According to PET-OMAD-S (machine-learned potential), CaHfO2F2 (R3m) (uniaxial strain ∥ [11-20]: -2.4%) has a cell volume per atom of 12.0 A^3/atom. At the PBEsol level, Al2NP (P3m1) (remark: doubtful: it includes the strain energy of another functional's geometry) shows an E_f of -0.71 eV per atom. According to rigid-ion Morse (force field), ilmenite-type zinc metagermanate (R-3) has a bulk modulus K of 192 GPa. At the r2SCAN level, LuYAl2O6 (P4/mmm) shows a CBM effective mass of 0.47 mₑ. Measurements on unstrained MgS (Fm-3m) find a refractive index of 2.271 (at 589 nm, 298 K). Measurements on unstrained MgS (rock-salt, Fm-3m) find an electronic permittivity of 5.11. At the PBEsol level, rock-salt MgS (Fm-3m) (-2% biaxial strain in the (001) plane) shows a lowest Γ-point phonon frequency excluding acoustic modes (imaginary reported as negative) of 210.0 cm^-1, an average ε∞ of 5.540, a mean long-wavelength refractive index of 2.354 and a birefringence Δn (ne − no) of 0.017. According to MACE-MPA-0 (machine-learned potential), Hg2Sn2SeTe3 (P4/mmm) has a bulk modulus K of 39 GPa. According to GFN1-xTB (tight binding), WV3C4 (P-3m1) has a modulus of rigidity (Hill average) of 116.8 GPa, a polycrystalline Young's modulus (Hill) of 292.2 GPa, a c11 of 368.8 GPa, a c12 of 106.1 GPa, a c13 of 106.0 GPa and a c33 of 381.1 GPa. Experimentally, InN (F-43m) has a band gap of 0.61 eV (zincblende, direct). At the r2SCAN+D4 level, indium mononitride (F-43m) shows a calculated band gap of 0.00 eV. At the PET-OMat-S (machine-learned potential) level, Hf2ZrCN2 (P-3m1) shows an E_f of -1.58 eV per atom. According to PBE+D3(BJ), WMoS4 (P-6m2) (+1% uniaxial strain along [11-20]) has an avg. transverse strain εT of -0.176 %. According to LDA, RbCuPb2Cl6 (P4/mmm) (remark: doubtful) has a hole effective mass (harmonic mean over directions) of 3.751 mₑ. At the PBE level, CoNiSb6 (C2/m) (ε_biax = +1% in the (001) plane) shows a cell volume per atom of 24.5 A^3/atom. At the r2SCAN level, NbSiC2 (P3m1) (+1.2% uniaxial strain along [0001]) shows an avg. transverse strain εT of -0.265 %. At the HSE06 level, AlBAs2 (R3m) (on the lattice of GaBAs2) shows a calculated smallest direct gap of 1.363 eV. Measurements on TiO2 (anatase, I41/amd) find a hole mass of 0.8 m_e (298 K). According to GLLB-SC, α-PbO2-type titanium(IV) oxide has a hole effective mass (harmonic mean over directions) of 1.690 mₑ. According to MACE-MPA-0 (machine-learned potential), Fe3Co4Ni2Si3 (P-3m1) (ε_biax = -1% in the (0001) plane) has a cell volume per atom of 11.0 A^3/atom. According to PBE, Mn2Sb (P4/nmm) (spins ferromagnetic) has a calculated band gap of 0.00 eV. According to r2SCAN, NbW3 (Cmmm) has a calculated band gap of 0.00 eV. At the PBEsol level, ordered K0.5Li0.5Se (P63/mmc) (remark: without LO-TO splitting) shows a maximum zone-center phonon frequency (no LO-TO splitting) of 243 cm^-1. At the PBE+U level, Gd2Ti2O5Te2 (I4/mmm) shows a total magnetic moment per atom of 1.28 Bohr magnetons per atom. According to LDA (VWN), Ti6GaSb (P-6m2) (pressurized to 2.5 GPa) has a calculated band gap of 0.00 eV. Measurements on ZrPtGe (Pnma) find a volume of 16.91 Å³/atom (295 K, diffraction). At the LDA level, ZrPtGe (F-43m) shows a cell volume per atom of 18.7 A^3/atom. At the HSE06@PBE level, Cs4SnS4 (P-43m) (uniaxial ε_[110] = +1.5%, ε⊥ = 0) shows a calculated band gap of 3.16 eV. At the LDA+SOC level, VTaC2 (P4/mmm) shows an electronic density of states near the Fermi level (within about 0.2 eV) of 0.513 states/eV per atom and an average electron speed at the Fermi level of 5.079 10⁵ m/s. According to PBEsol, ScAu2 (I4/mmm) has a ρλ figure of merit for basal-plane transport of 15.45 10⁻¹⁶ Ω m² and a ρλ along the c-axis of 16.66 10⁻¹⁶ Ω m². According to optB86b-vdW, HfZrSi2O8 (I-4m2) (uniaxial ε_[001] = +3%, ε⊥ = 0) has a calculated smallest direct gap of 4.877 eV. According to rev-vdW-DF2, Mo2SSe3 (Pmn21) (-2.4% biaxial strain in the (001) plane) has a hole effective mass (harmonic mean over directions) of 1.181 mₑ, a strain-induced change in total energy of 17.32 meV atom⁻¹ and a mean biaxial stress (tension positive) of -5.882 GPa. At the PBE level, TaNb2Sb3 (Cm) shows a bulk modulus K of 130 GPa. According to PBE+D3(BJ), Mg3S2Se (I-4m2) has an E_f of -1.34 eV per atom. At the SevenNet-l3i5 (machine-learned potential) level, WTi3O8 (C222) shows a modulus of rigidity (Hill average) of 33.89 GPa, a polycrystalline Young's modulus (Hill) of 95.00 GPa, a Poisson's ratio (Hill) of 0.402, a longitudinal sound velocity vl (polycrystalline) of 6.362 km s⁻¹, an isotropic aggregate VS of 2.580 km s⁻¹ and a θD^el of 376.0 K. At the r2SCAN level, PX-phase lead(II) titanate shows a hole effective mass (harmonic mean over directions) of 1.129 mₑ. At the PBEsol+U level, GdRu3 (Pm-3m) shows an electronic density of states near the Fermi level (within about 0.2 eV) of 1.365 states/eV per atom, an average electron speed at the Fermi level of 3.909 10⁵ m/s, a spin polarization ratio near the Fermi energy of 20.26 % and a largest on-site spin moment of 7.003 μB.